Crystal	Symmetry	System	Functional	Remark	Result	measured
Ga3ScN4	P-6m2	-	HSEsol	-	theoretical band gap 1.97 eV	-
RuMoWTiO8	Pm	-	DFT (PBE)	doubtful	largest spin moment on one atom 0.088 μB	-
beta-PdBi2	-	+2.4% equibiaxial strain in (001)	PBE+D3(BJ)	-	strain normal to the (001) plane -2.705 %	-
CuPb2TeO6	I4/m	under biaxial strain of +2% in the (001) plane, other dimensions fixed	HSE06 hybrid DFT	-	theoretical band gap 2.66 eV	-
Mg2ZnO3	P-3m1	-1.2% biaxial strain in the (0001) plane	GW (G₀W₀@PBE)	-	theoretical smallest direct gap 5.763 eV	-
Cd3ZnSe4	P-43m	-	DFT (PBE)	-	volume 28.1 Å³ per atom	-
Ti3Nb	Imm2	-	DFT (PBEsol)	-	density of states within about 0.2 eV of the Fermi level 1.302 states/eV per atom; mean Fermi velocity 2.605 10⁵ m/s	-
Sn5S3Se7	P3m1	+3% equibiaxial strain in (0001)	rev-vdW-DF2	-	volume 25.8 Å³ per atom	-
GaFeZn2O5	P6_3/mmc	-	r2SCAN meta-GGA	-	largest spin moment on one atom 4.130 μB	-
VNbCrN3	P-62c	-	DFT (PBE)	-	volume 10.1 Å³ per atom	-
scandium aluminate	R3c	+0.8% equibiaxial strain in (0001)	DFT (PBEsol)	-	strain normal to the (0001) plane -0.619 %	-
WTiO5	Pmn2_1	-	DFT (PBE)	-	energy of formation -2.46 eV per atom	-
NbBiBa2O6	Fm-3m	-	DFT-LDA	-	volume 15.4 Å³ per atom	-
fcc platinum	-	+1.6% equibiaxial strain in (001)	DFT (PBE)	-	volume 15.7 Å³ per atom	unstrained Pt (Fm-3m): volume = 15.09 Å³/atom (diffraction)
Al4PAs3	Pmm2	-1.6% equibiaxial strain in (001)	GFN1-xTB (tight binding)	-	energy relative to the unstrained cell 3.059 meV/atom; mean in-plane stress, positive in tension -1.463 GPa	-
Zn2VSc	P4/mmm	ferromagnetic (100) planes stacked antiferromagnetically	DFT-LDA	-	density of states within about 0.4 eV of the Fermi level 0.989 states/eV per atom; largest spin moment on one atom 0.000 μB	-
PdCoSi2	P2_1	-	PET-OMat-S (machine-learned potential)	-	energy of formation -0.41 eV per atom	-
LiBeBi	P4/nmm	-	WC	doubtful	lowest optical phonon at the zone centre (negative if imaginary) 15.21 cm⁻¹	-
C5SnN8	I-4	pressure: 3 GPa	DFT (PBEsol)	-	volume 8.5 Å³ per atom	-
Zr4Mo2CN	P-3m1	-	DFT (PBE)	-	density of states within about 0.2 eV of the Fermi level 1.091 states/eV per atom	-
Zr2LaNaO6	Fm-3m	-	MACE-MPA-0+D3(BJ) (machine-learned potential)	-	volume 14.1 Å³ per atom	-
tungsten triselenide	Pm-3m	-	PBEsol+U	-	theoretical band gap 0.00 eV	-
GaCdCuO3	P3m1	pressure: 4 GPa	r²SCAN+D4	doubtful: the average over energy may be far from the value at the Fermi level itself, and can even change the other way	density of states within about 0.2 eV of the Fermi level 0.650 states/eV per atom	-
AuNaC2N2	R-3	pressure: 10 GPa	r2SCAN meta-GGA	doubtful	hole mass (harmonic mean over directions) 0.085 m_e	-